{"compound": "Pb2CdSnSe4", "space_group": "R3m", "method": "PBEsol", "calculated smallest direct gap [eV]": 0.146}
{"compound": "hexagonal KHfCl₃", "space_group": "#194", "method": "PET-OMat-S (machine-learned potential)", "elastic constant C11 [GPa]": 22.97, "elastic constant C12 [GPa]": 13.25, "elastic constant C13 [GPa]": 10.05, "elastic constant C33 [GPa]": 78.38, "elastic constant C44 [GPa]": -2.50}
{"compound": "ScB2N3", "space_group": "P63/m", "method": "vdW-DF3-opt2", "hole mass (harmonic mean over directions) [m_e]": 1.098}
{"compound": "orthorhombic Mn₃Sn₂", "space_group": "#62", "system": "-2.25% biaxial strain in the (001) plane, other dimensions held", "method": "HSE06", "magnetic moment [μB/atom]": 2.46}
{"compound": "monoclinic Ga₂IBr", "space_group": "#12", "method": "r2SCAN+D3(BJ)", "remark": "doubtful", "electron effective mass [m_e]": 0.16}
{"compound": "C7H10O5", "space_group": "P21", "system": "at 3 GPa", "method": "GLLB-SC", "electron effective mass [m_e]": 4.82}
{"compound": "monoclinic La₂Mo₂C₃", "space_group": "#12", "method": "PBEsol+DMFT", "largest lasting moment of a d shell in the paramagnet [μB]": 0.036, "largest instantaneous moment of a d shell [μB]": 1.724, "mass enhancement of the quasiparticles": 1.044}
{"compound": "monoclinic SrCu₃V₄O₁₂", "space_group": "#12", "method": "PBE+U", "lattice constant a [Å]": 10.51, "lattice constant b [Å]": 7.415, "lattice constant c [Å]": 7.452, "β of the conventional cell [°]": 134.7}
{"compound": "tetragonal Ge₂Sn₂STe₃", "space_group": "#123", "method": "PBEsol", "formation energy [eV/atom]": -0.16}
{"compound": "triclinic C₁₄H₈Fe₂N₆O₄S₄", "space_group": "#2", "system": "at 8 GPa", "expt.": "C14H8Fe2N6O4S4 (P-1) at ambient pressure: volume = 12.81 Å³/atom (273 K, diffraction)", "method": "r2SCAN+D3(BJ)", "volume [Å³/atom]": 9.7}
{"compound": "tetragonal Sc₃Co₂Zn", "space_group": "#123", "method": "r²SCAN", "bulk modulus [GPa]": 91}
{"compound": "monoclinic Cs₂CaSnO₄", "space_group": "#10", "method": "r²SCAN", "density [g/cm³]": 5.755, "mean distance to the nearest neighbour [Å]": 2.380, "lattice constant a [Å]": 6.049, "lattice constant b [Å]": 3.455, "lattice constant c [Å]": 7.063, "β of the conventional cell [°]": 107.2}
{"compound": "tetragonal CuPbSeF", "space_group": "#129", "method": "r²SCAN", "remark": "doubtful", "electron effective mass [m_e]": 0.66}
{"compound": "tetragonal AlCoNi₂C", "space_group": "#123", "method": "r²SCAN", "volume [Å³/atom]": 10.4}
{"compound": "hexagonal CrC₂", "space_group": "#191", "method": "PBEsol", "remark": "not the ground state", "magnetic moment [μB/atom]": 0.69}
{"compound": "orthorhombic CoPd₂", "space_group": "#62", "method": "optB88-vdW", "density of states within about 0.4 eV of the Fermi level [states/eV per atom]": 1.170, "spin polarisation near the Fermi level [%]": -63.90, "largest spin moment on one atom [μB]": 1.921}